crystal	symmetry	theory	remark	result	observed
Pb₄SbS₅	R3̄m	r2SCAN+rVV10	-	formation enthalpy -0.50 eV/atom	-
ordered Cs₀.₅Li₀.₅AsO₃	P1	hybrid DFT (HSE06)	-	theoretical Eg^dir 5.45 eV	-
BaPt₅	P6/mmm	DFT (r2SCAN)	-	net spin moment 0.00 μB/atom	-
KBS₂O₈	P1	DFT (r2SCAN)	-	volumetric mass density 2.56 g cm⁻³; E_coh per atom 4.69 eV/atom	-
ordered Rb₀.₅Li₀.₅Cl	Cmcm	r2SCAN0	-	formation enthalpy -2.19 eV/atom	-
magnesium tetraphosphide	P2₁/c	hybrid DFT (HSE06)	-	theoretical Eg^dir 1.33 eV	-
rock-salt scandium monoantimonide	-	r2SCAN+rVV10	-	formation enthalpy -1.13 eV/atom	formation enthalpy -224 kJ/mol (298 K, direct synthesis calorimetry)
magnesium fluosilicate	Fm3̄m	DFT (r2SCAN)	-	formation enthalpy -3.60 eV/atom	-
MgNiFeO4	Imma	r2SCAN+U	-	mean atomic volume 10.5 Å³ per atom	-
gamma-iron(III) oxyhydroxide	Cmcm	DFT (r2SCAN)	-	rigidity modulus 69 GPa; tensile modulus 183 GPa	-
LaCo₃Ga₂	P6/mmm	DFT (r2SCAN)	-	mean atomic volume 15.8 Å³ per atom	-
caesium bismuth bromide perovskite	-	DFT (r2SCAN)	-	net spin moment 0.00 μB/atom	-
lanthanum(III) iodide	Pmmn	DFT (r2SCAN)	-	net spin moment 0.00 μB/atom	-
Na3Al5P6	P31m	r2SCAN+rVV10	-	volumetric mass density 2.27 g cm⁻³; decomposition energy ΔEd (compound minus competing phases) 16 meV/atom; E_coh per atom 3.78 eV/atom	-
KLiSnTe₂	Pnma	r2SCAN+rVV10	-	formation enthalpy -0.83 eV/atom	-
Cs₂TlCl₃	P3̄m1	DFT (r2SCAN)	-	r2SCAN-calculated ε_inf 3.37	-
ordered Rb₀.₅Li₀.₅AuS	Cmme	r2SCAN+rVV10	-	mean atomic volume 23.0 Å³ per atom	-
Ra₃As₂S₈	C2/c	DD-RSH-CAM with spin-orbit coupling	-	theoretical band gap 3.50 eV	-
Na₂ThSnSe₄	P2/m	r2SCAN+rVV10	-	theoretical band gap 1.28 eV	-
NdCu₃Ru₄O₁₂	Im3̄	DFT (r2SCAN)	4f moments left out	maximum local moment m_max 0.83 μ_B; Js 0.23 T; abs(P(EF)) 100 %	-
TlBiPd₂O₆	Cccm	r2SCAN+rVV10	-	theoretical band gap 0.08 eV	-
Pa₂W₂O₁₁	Cmm2	DFT (r2SCAN)	-	mean atomic volume 23.3 Å³ per atom	-
Cr₃MoSe₆	R3̄	DFT (r2SCAN)	-	maximum local moment m_max 2.99 μ_B	-
CrTi₂O₅	Pmma	r2SCAN+U	-	volumetric mass density 4.35 g cm⁻³	-